magnesium metasilicate ilmenite, Mn on the Si site, 1-in-8 replacement | r2SCAN | a: 4.757 Å | c lattice constant: 13.58 Å | average distance from the dopant site to its 6 nearest neighbors: 1.886 Å | relative variation of the volume per atom: 1.242 %
Zr₄NiP in P4/mcc, Pt on the Ni site, x_Pt = 12.5% | r2SCAN | a: 6.471 Å | c lattice constant: 5.346 Å | average distance from the dopant site to its 10 nearest neighbors: 2.788 Å | relative variation of the volume per atom: 0.577 %
ordered Hg₀.₅Zn₀.₅S₀.₇₅Te₀.₂₅ in Pm, Sb on the S site (site 3 of 6), 1-in-12 replacement | r2SCAN | a: 7.230 Å | cell length b: 4.019 Å | c lattice constant: 13.77 Å | average distance from the dopant site to its 4 nearest neighbors: 2.652 Å | relative variation of the volume per atom: 0.800 %
ordered PtS₁.₅Se₀.₅ in Pm | r2SCAN+D3(BJ) | a: 5.145 Å | cell length b: 3.592 Å | c lattice constant: 6.224 Å
Sr4PdZn3 in Pmm2, Au substituting for Zn (site 3 of 3), 1 in 12 | r2SCAN | a: 4.533 Å | cell length b: 4.549 Å | c lattice constant: 11.70 Å | average distance from the dopant site to its 2 nearest neighbors: 2.708 Å | relative variation of the volume per atom: -0.483 %
TaWN₂ in Cmc2₁, Hf on the Ta site, 1-in-8 replacement | r2SCAN | a: 5.744 Å | cell length b: 5.811 Å | c lattice constant: 5.041 Å | average distance from the dopant site to its 6 nearest neighbors: 2.234 Å | relative variation of the volume per atom: 0.492 %
Al₂Te₅ in C2/m | HSE06+D3 | a: 13.95 Å | cell length b: 4.143 Å | c lattice constant: 10.03 Å | ρ_calc: 4.984 g/cm3 | average distance from each atom to its closest neighbor: 2.653 Å | angle β between the conventional lattice vectors a and c: 127.3 degrees [observed: a = 13.593, b = 4.153, c = 9.839 Å (cell quoted from ICSD 78941, on the paper's own axes)]
CaNiSi₃ in I4mm | r2SCAN | a: 4.060 Å | c lattice constant: 9.667 Å | ρ_calc: 3.816 g/cm3 | average distance from each atom to its closest neighbor: 2.421 Å | minimum nearest-neighbour distance: 2.266 Å